formula, symmetry, system, experiment, theory, remark, result
pyrochlore Y2Ge2O7, Fd-3m, "temperature: 300, mass of: Y, mass: 45.0", -, "Boltzmann equation in r2SCAN, with Y's mass set to 45", -, "average lattice thermal conductivity at 300 K (BTE, r2SCAN) with the atomic mass of one element changed 8.05 W m-1 K-1; largest principal value of the r2SCAN BTE lattice thermal conductivity tensor at 300 K with the mass of one element artificially altered 8.05 W m-1 K-1; lattice thermal conductivity along the least conductive direction at 300 K (BTE, r2SCAN, one element's atomic mass modified) 8.05 W m-1 K-1; r2SCAN-BTE phonon thermal conductivity anisotropy factor (highest/lowest direction) at 300 K after changing the atomic mass of one element 1.00; mean phonon thermal conductivity of the isotopically pure crystal at 300 K from the Boltzmann transport equation in r2SCAN, with the mass of one element altered 8.10 W m-1 K-1; mean phonon Γ/ω at 300 K (r2SCAN BTE, atomic mass of one species altered) 2.17 %"
Ge8S3Tl4, #164, -, -, r2SCAN+rVV10, -, volume per atom 25.9 Å³ per atom
Be2GeTe3, R3m, temperature: 300, -, r2SCAN+rVV10, -, "mean κ_lat at 300 K with no phonon–isotope scattering (r2SCAN phonon BTE) 6.64 W m-1 K-1; proportion of heat-carrying phonon scattering due to four-phonon interactions in an r2SCAN BTE calculation at 300 K 14.3 %; phonon mean free path at which the normalized cumulative κL reaches 0.5 (BTE with r2SCAN, T = 300 K) 27.4 nm"
BaBiCsO7U, #74, -, -, DFT-HSE06, -, total magnetic moment per atom 0.00 μ_B/atom
ordered ScGe0.5Si0.5, #38, -, -, r2SCAN+rVV10, -, volume per atom 18.4 Å³ per atom
Cd3STe2, #156, (01-14) facet, -, r2SCAN+rVV10, -, surface energy per unit area 0.37 J m-2
GaTe, #194, "temperature: 300, grain: 50", "GaTe (C2/m): thermal conductivity = 8 W/(m K) (single crystal, 300 K, laser flash)", "Boltzmann equation in PET-MAD, on a structure that the potential relaxed and DFT didn't", -, "off-diagonal share of the lattice thermal conductivity at 300 K in an MLIP-based BTE calculation 0.18 %; 4-phonon scattering normalised by total scattering for heat-transporting modes at 300 K (phonon Boltzmann equation, MLFF) 9.4 %; phonon mean free path at 50% cumulative lattice thermal conductivity at 300 K (BTE, machine-learning potential) 197.2 nm; lattice thermal conductivity along the a axis at 300 K from the Boltzmann transport equation with a machine learning interatomic potential 23.34 W m-1 K-1; lattice thermal conductivity along the b axis at 300 K from the Boltzmann transport equation with a machine-learning potential 23.34 W m-1 K-1; lattice thermal conductivity κL in the c direction at 300 K from the phonon BTE with a machine learning interatomic potential 1.57 W m-1 K-1"
GaInS2Se3, #9, -, -, r2SCAN+rVV10, -, volume per atom 25.1 Å³ per atom
In4Se5, #87, -, -, DFT-r2SCAN, -, bulk elastic modulus 53 GPa
Mg3W3Si4O10S6F2, P-1, -, -, r2SCAN+rVV10, -, computed min. direct gap 2.22 eV
CuPd2Sn, #123, (112) facet, -, DFT-r2SCAN, -, workfunction 4.51 eV
As4O12Si3, #5, (001) facet, -, r2SCAN+rVV10, -, surface energy per unit area 0.31 J m-2
Al2B2GeO12Sr2Ti, #147, -, -, DFT-r2SCAN, -, energy relative to the most stable decomposition products 34 meV atom⁻¹
La4O15RaTi4, #165, -, -, DFT-r2SCAN, -, total magnetic moment per atom 0.00 μ_B/atom
AlGeInN4Zn, #82, (100) facet, -, DFT-r2SCAN, -, surface energy per unit area 2.42 J m-2
MgAl2Ti3O10, Amm2, -, -, DFT-HSE06, without LO-TO splitting, highest-frequency Γ mode without LO–TO splitting 845 cm^-1